crystal  symmetry  method  calculated energy gap [eV]  lab value
wurtzite CoO  -  HSE06  2.22  -
MnVF5  C2/c  r²SCAN  1.19  -
TiTc2Al  Fm-3m  r²SCAN  0.00  -
CsRbTeF$_6$  P3  r2SCAN0  7.46  -
Ag$_2$BaGeS$_4$  I$\bar{4}$2m  r2SCAN+rVV10  0.99  band gap 2.02 eV (tetragonal)
C$_3$S$_2$Cl$_4$  Cmme  r2SCAN+D4  1.76  -
A15 Mo$_3$Sn  Pm$\bar{3}$n  GGA-PBE  0.00  -
CuSiO$_2$F$_2$  Imma  HSE06  4.54  -
InN$_3$  R$\bar{3}$m  HSE06  2.01  -
PbSi2O6  P-31m  HSEsol  3.08  -
RbTlW$_2$O$_8$  P$\bar{3}$m1  HSE06  4.95  -
Sr(OH)2·H2O  Pc  HSE06  6.63  -
Sr3BiO3Br3  Pmm2  HSEsol  3.22  -
Rb$_2$Se  P$\bar{6}$2m  r2SCAN+rVV10  2.04  -
KCrTe  P4/nmm  r2SCAN+rVV10  0.45  -
LiCaF$_3$  R3c  HSE06  9.66  -
Na3Sc3Zr2Se10  Cm  HSE06  1.15  -
Na$_5$LiO$_3$  Amm2  GGA-PBE  2.09  -
AgBe2AlO4  No. 164  r²SCAN  2.47  -
ThGeO$_4$  I4$_1$/a  HSE06  6.13  -
rhombohedral BaTiO$_3$  -  r2SCANh  3.75  BaTiO3 (tetragonal, P4mm): band gap 3.3 eV
Ba3HgTa2O9  P-3m1  r2SCANh  4.52  -
RbCu$_2$VS$_4$  Ama2  HSE06  2.12  band gap 1.45 eV (optical measurement)
LiSiB  P6$_3$mc  HSE06  1.30  -